Calculated properties

| Formula | Space group | Case | experiment | Theory | Result |
|---|---|---|---|---|---|
| TaMoReSe6 | Cm, #8 | - | - | SevenNet-0+D3(BJ) (machine-learned potential) | bulk modulus B 52 GPa |
| cubic indium germanate | - | +1.2% uniaxial strain along [110] | - | HSE06 | mass density 7.006 g/cm3; mean distance to the closest neighbouring atom 1.940 angstrom; shortest Ge nearest-neighbour distance 1.867 angstrom; maximum first-shell bond length around germanium 1.905 angstrom; mean strain normal to the load axis -0.400 % |
| VW3Se6Te2 | P-6m2, #187 | - | - | rev-vdW-DF2 | calculated E_gap 0.0 eV |
| YO2 | I41/amd, #141 | - | - | MS-PBEl | reflectivity at 589 nm 50.91 %; index of refraction at 589 nm 0.459; imaginary refractive index (589 nm) 1.269; index of refraction at 193 nm 1.994; imaginary refractive index (193 nm) 0.034 |
| C6H2B2Cl2O4 | P-1, #2 | at 6 GPa | C6H2B2Cl2O4 (P-1) at ambient pressure: volume 13.04 Å³/atom (100 K, diffraction) | r2SCAN+D3(BJ) | mean atomic volume 10 A^3/atom |
| CN | P63mc | - | - | TPSS | density of states within about 0.2 eV of the Fermi energy 0.430 states/eV per atom; average band velocity magnitude at E_F 5.204 10⁵ m/s |
| zircon-type scandium vanadate | I41/amd, #141 | - | optical gap 3.49 eV (77 K, lowest band of the luminescence excitation spectrum) | N12-SX | calculated E_gap 4.3 eV |
| C4OS5 | Pc, #7 | at 4 GPa | - | r2SCAN+D3(BJ) | calculated E_gap 1.5 eV |